Simulation summary

formula & symmetry & case & experimental value & functional & remark & result \\
\hline
ruthenium nickel germanide RuNiGe2 & No. 4 & (001) face, 14.2 Å film & - & revPBE & - & workfunction 4.18 eV \\
ordered WS1.5Se0.5 & No. 8 & 2D sheet, 3 layers & - & DFT (PBEsol) & doubtful & IP 4.70 eV \\
gallium aluminum selenide GaAlSe3 & No. 155 & - & - & DFT-LDA & - & G_VRH 32.15 GPa; Hill Young's modulus EH 84.59 GPa; elastic constant C11 130.7 GPa; elastic constant C12 61.93 GPa; elastic constant C13 42.47 GPa; elastic constant C33 133.5 GPa \\
cadmium sulfide CdS & No. 194 & (10-10) face, 13.2 Å film & CdS (phase not stated): ionisation energy 7.26 eV (photothreshold) & r2SCAN meta-GGA & - & IP 6.01 eV \\
GaAlAsSb & No. 25 & - & - & DFT (PBE) & - & atomic volume 26.8 Å³/atom \\
Cd2TeSe & P-4m2 & neutral Te vacancy, 32-atom cell, from the pure elements & - & PET-OMat-S (machine-learned potential) & - & energy of formation 2.23 eV \\
ordered Hf0.5Ti0.5O2 & No. 7 & (010) face, 14.7 Å film & - & DFT-LDA & - & electron affinity (EA) 4.99 eV \\
ordered Hf0.5Zr0.5O2 & No. 59 & (010) face, 3.6 Å film & - & HSE06@PBE & - & electron affinity (EA) 1.87 eV \\
indium selenide InSe & No. 160 & 2D sheet, 3 layers & InSe (rhombohedral gamma, R3m): band gap 1.34 eV (few layers, 12 nm, photoluminescence) & PBE+D3(BJ) & - & computed energy gap 0.83 eV \\
Sc4InN5 & C2/m & - & - & HSE03 & - & computed width of the largest electronic gap close to EF 1.564 eV; computed HOMO-LUMO energy gap ΔEHL 1.564 eV \\
Bi2O2Se & No. 139 & (101) face, 7.5 Å film & - & DFT-LDA & doubtful: it includes the strain energy of another functional's geometry & specific surface energy 0.57 J m⁻² \\
W & Im-3m & - & volume 15.85 Å³/atom (298 K, diffraction) & r2SCAN meta-GGA & - & atomic volume 15.9 Å³/atom \\
cadmium tin selenide Cd2SnSe3 & No. 164 & Li substituting for Sn, 1 in 4 & - & r²SCAN+SOC & - & DOS within ~0.4 eV of EF 0.149 states/eV per atom \\
cesium potassium palladium bromide CsKPdBr4 & No. 47 & neutral vacant Br site, 28-atom cell & - & DFT (PBE) & - & average outward displacement of the defect's nearest neighbors 0.215 Å; largest displacement of a host atom 0.312 Å \\
3C-SiC & F-43m & (110) surface, 7.7 Å film, hydrogen-capped & bulk SiC (3C, F-43m): smallest direct gap 6.0 eV (298 K) & GLLB-SC & - & computed Eg^dir 3.675 eV \\
ordered Sb2Se1.5Te1.5 & No. 8 & - & - & HSE06@PBE & - & computed Eg^dir 0.224 eV \\
rocksalt RbF & No. 225 & (001) face, 11.2 Å film & - & DFT (PBEsol) & - & IP 5.74 eV \\
Cu2SO & - & sheet & - & DFT (PBEsol) & doubtful: the average over energy may be far from the value at the Fermi level itself, and can even change the other way & DOS within ~0.4 eV of EF 0.446 states/eV per atom \\
ZrO2 & Pca21 & (100) surface, 7.9 Å film & ZrO2 (phase not stated): electron affinity 2.07 eV & HSE06@PBE & - & electron affinity (EA) 3.05 eV \\
oP10-CrB4 & - & S substituting for B (4-fold site), 6.25% S & - & DFT-LDA & - & DOS within ~0.4 eV of EF 0.253 states/eV per atom \\
MnFeNi & P3m1 & - & - & MEAM (force field) & - & elastic constant C44 43.64 GPa; Hill-averaged Poisson ratio 0.349; longitudinal wave speed cL in a polycrystal 5.458 km s⁻¹; transverse elastic wave velocity in the polycrystal 2.631 km s⁻¹; Debye temperature from elastic wave velocities 387.3 K \\
Zr-Ga compound Zr3Ga2 & No. 127 & - & - & RPBE & - & DOS within ~0.2 eV of EF 1.078 states/eV per atom \\
ordered Mg0.2Cd0.8Se & No. 160 & - & - & DFT (PBE) & - & hole conductivity effective mass (directional harmonic mean) 0.228 m_0; G_VRH 15.19 GPa; Hill Young's modulus EH 40.97 GPa; elastic constant C11 69.99 GPa; elastic constant C12 35.01 GPa \\
Cd2Bi2O4BrCl & No. 6 & - & - & PBE+D3(BJ) & - & longitudinal wave speed cL in a polycrystal 3.138 km s⁻¹; transverse elastic wave velocity in the polycrystal 1.598 km s⁻¹; Debye temperature from elastic wave velocities 197.4 K \\